Computed values

* Ni (space group Fm-3m): r2SCAN elastic constant C12 173.0 GPa, elastic constant C44 143.6 GPa, largest spin moment on one atom 0.721 μB, Poisson's ratio (Hill average) 0.291, longitudinal speed of sound in a polycrystal 6.220 km/s, transverse speed of sound in a polycrystal 3.377 km/s [experiment: C12 153 GPa (fcc), C44 124 GPa (298 K), ordered moment 0.6 μB (for Ni, reduced to saturation at 0 K), Poisson's ratio 0.31 (fcc), longitudinal speed of sound 6.04 km/s (polycrystal, 295 K), transverse speed of sound 3.13 km/s (polycrystal)]
* bcc Fe (space group Im$\bar{3}$m, No. 229): LDA elastic constant C12 196.6 GPa, elastic constant C44 153.0 GPa, largest spin moment on one atom 2.013 μB [experiment: C12 141 GPa (α, bcc, single crystal, 298 K), C44 116 GPa (α, 298 K), ordered moment 2.22 μB (bcc, for Fe, polarised neutron diffraction)]